Formula; Space group; System; observed; Functional; Result
cubic KNa2P; Fm-3m, no. 225; -; -; HSE06; "theoretical smallest direct gap 1.714 eV; hole mass (harmonic mean over directions) 0.380 m_e; shear modulus (Hill average) 15.59 GPa; Young's modulus (Hill average) 39.13 GPa; elastic constant C11 44.96 GPa; elastic constant C12 17.41 GPa"
orthorhombic SnSi3; Pmmn, no. 59; -; -; evGW0@r2SCAN; theoretical smallest direct gap 0.975 eV
monoclinic HfSn2S4Se2; Cm, no. 8; -; -; r2SCAN+rVV10; theoretical smallest direct gap 1.162 eV
tetragonal CsLiMgS2; I-4m2, no. 119; -; -; CAM-B3LYP; theoretical smallest direct gap 7.515 eV
trigonal SnSSe; P-3m1, no. 164; -; -; HSE06+D3(BJ); theoretical smallest direct gap 2.030 eV
tetragonal Mg2AuGaS4; I-42m, no. 121; -; -; PBE0; theoretical smallest direct gap 3.319 eV
Ca2NF; R-3m; -; -; HSE06; theoretical smallest direct gap 3.049 eV
In2Ga2AlAs5; R3m; -; -; evGW0@r2SCAN; theoretical smallest direct gap 0.948 eV
tetragonal Cs2PbCl5Br; I4mm, no. 107; -; -; HSE06; theoretical smallest direct gap 2.139 eV
rhombohedral KBiTe2; R3m, no. 160; external pressure of 3 GPa; -; TASK; theoretical smallest direct gap 2.453 eV
CaMgSeS; Amm2; -3.6% uniaxial strain along [010], other dimensions held; -; r2SCANh; theoretical smallest direct gap 3.749 eV
scheelite-type lead molybdenum oxide; -; external pressure of 9 GPa; -; LDA; theoretical smallest direct gap 2.328 eV
Zn2GeSiP4; I-42m; on the lattice of Zn2GeSiAs4; -; r2SCAN; theoretical smallest direct gap 0.417 eV
monoclinic MgCdZn2S4; Cm, no. 8; +1.6% (001) biaxial strain; -; HISS; theoretical smallest direct gap 3.536 eV
trigonal CdBeSSe; P3m1, no. 156; -; -; HISS; "theoretical smallest direct gap 2.295 eV; hole mass (harmonic mean over directions) 0.453 m_e"
rhombohedral PbGe4S2Se3; R3m, no. 160; -; -; TASK; theoretical smallest direct gap 0.542 eV
hexagonal cadmium(II) telluride; -; applied [11-20]–[1-100] shear of +4.5%; CdTe (P63mc): band gap = 1.47 eV (film, UV-Vis absorption); B1WC; "theoretical smallest direct gap 1.540 eV; energy relative to the unstrained cell 3.034 meV/atom; shear stress 0.627 GPa"
monoclinic ZnSnSSe; Cm, no. 8; -; -; r2SCAN; theoretical smallest direct gap 2.218 eV
rhombohedral Cd2SeTe; R3m, no. 160; -; -; r2SCAN+rVV10; theoretical smallest direct gap 0.589 eV
monoclinic CdHgZn2S4; Cm, no. 8; uniaxial strain ∥ [010]: -0.75%; -; AM05; theoretical smallest direct gap 0.934 eV
orthorhombic CsNa2P; Pmmn, no. 59; -; -; r2SCAN; theoretical smallest direct gap 0.813 eV
CsRbLi2Te2; P4mm; -; -; HSE06; "theoretical smallest direct gap 3.049 eV; hole mass (harmonic mean over directions) 0.749 m_e"
tetragonal magnesium telluride; P4_2/mnm, no. 136; -; MgTe (F-43m): band gap = 3.67 eV (2 K); PBEsol0; theoretical smallest direct gap 3.936 eV
rhombohedral KInO2; R-3m, no. 166; -; -; CAM-B3LYP; theoretical smallest direct gap 6.862 eV